Sr2SiS4 (space group P21/m, no. 11), site: Sr1 / r2SCAN+U ΔSCF, scaled to measurement / lowest Ce³⁺ 4f–5d absorption energy: 3.19 eV / emission energy Eem of the 5d → 4f transition of Ce³⁺: 2.82 eV
yttrium borate (YBO3) (space group Cmcm, no. 63) / PBEsol ΔSCF, scaled to measurement / lowest Ce³⁺ 4f–5d absorption energy: 3.47 eV / emission energy Eem of the 5d → 4f transition of Ce³⁺: 3.35 eV